compound & space group & case & functional & remark & largest local spin magnetic moment μ_spin [μ_B] & expt. \\
\hline
manganese disulfide(001) & Pa-3 & 5.4-Å-thick slab & DFT-r2SCAN & - & 3.126 & - \\
LiCrPBr(11-20) & P3m1 & 7.0-Å-thick slab & DFT-PBEsol & - & 3.393 & - \\
B20 iron monosilicide(001) & - & 4.4-Å-thick slab & DFT-r2SCAN & - & 2.585 & - \\
CrBO3 & R-3c & - & DFT-r2SCAN & - & 2.475 & - \\
V2AlO4 & I41/amd & - & DFT-PBEsol & - & 1.954 & - \\
schafarzikite-type NiSb2O4 & - & - & DFT (LDA) & not the ground state & 1.533 & - \\
NaCrSe2 & R-3m & - & mBJ & - & 2.854 & ordered moment = 2.3 μB (for Cr, neutron diffraction) \\
KBBF (KBe2BO3F2) & R32 & Ge substituting for B, 1 in 4 & DFT-PBE & doubtful & 0.323 & - \\
BaPS3 & P21/c & substitutional Ge on the P site (Ge_P), 12.5% Ge doping & DFT-PBEsol & - & 0.071 & - \\
ScBiAl2O6 & R3 & neutral Sc vacancy (V_Sc), 40-site supercell & DFT-r2SCAN & - & 0.234 & - \\
GeCrTe3 & R-3 & sheet, 2 layers & DFT-HSE06 & - & 3.352 & - \\
K2PdC2 & P-3m1 & neutral C vacancy (V_C), 30-site supercell & DFT-PBE & doubtful & 0.583 & - \\
Na2MnCl4 & Pbam & - & BLYP & - & 4.472 & - \\
willemite-II silicon nitride & I-43d & substitutional C on the N site (C_N), site fraction 1/16 & DFT-PBE & - & 0.346 & - \\
InGaCuO4 & R3m & - & DFT-r2SCAN & - & 0.670 & - \\
VNbN2(11-20) & P-6m2 & 7.1-Å-thick slab & DFT-PBEsol & doubtful & 0.667 & - \\
CePd2Ga2(100) & P4/nmm & 8.4-Å-thick slab & DFT-PBEsol & - & 0.706 & - \\
L12 Fe3Pd(111) & - & 8.6-Å-thick slab & DFT-PBE & doubtful: differences from other cells or methods may come from unequal k-meshes, smearings or other settings & 2.906 & - \\
chromium(III) fluoride & R-3c & - & DFT-PBEsol & - & 2.819 & ordered moment = 3 μB (for Cr, 4.2 K) \\
cubic SrTiO3 & Pm-3m & neutral Sr vacancy, 40-atom cell & DFT-PBE & - & 0.001 & - \\
InGaAl2O6 & R3 & Zn substituting for Ga, 1 in 4 & DFT-PBEsol & - & 0.113 & - \\
ilmenite NiTiO3 & R-3 & - & AM05+U & - & 1.760 & ordered moment = 2.3 μB (for Ni, neutron diffraction) \\
RhCuF8(100) & Imm2 & 9.3-Å-thick slab & DFT (LDA) & doubtful & 1.464 & - \\
ordered Ba0.5Sr0.5TiO3 & Cm & substitutional N on the O site (N_O) (site 4 of 4), 16.7% N doping & DFT-PBE & doubtful & 0.532 & - \\
tolbachite (copper(II) chloride) & - & isolated sheet, 1L & rSCAN & - & 0.549 & - \\
vanadyl molybdate & P4/n & - & DFT-HSE06 & - & 0.685 & ordered moment = 0.41 μB (for V, 2 K, neutron powder diffraction) \\
MnCr2O4 & F-43m & - & AM05 & - & 4.416 & - \\
MgCdTe2 & P-4m2 & Bi substituting for Mg, 1 in 8 & TPSS & - & 0.288 & - \\
nickel orthosilicate spinel & - & - & PBE+U & doubtful & 1.790 & Ni2SiO4 (Pnma): ordered moment = 2.08 μB (for Ni, the larger of two sites' moments, at 2 K, by neutron diffraction, on a powder) \\
Zn2AlCr3S8 & R-3m & - & r2SCAN+rVV10 & - & 2.757 & - \\
calcite-type FeBO3 & R-3c & - & DFT-PBE & - & 3.885 & ordered moment = 4.7 μB (for Fe, 77 K) \\
rhodochrosite (manganese carbonate) & - & - & DFT-PBE & - & 4.495 & ordered moment = 5 μB (calcite, for Mn) \\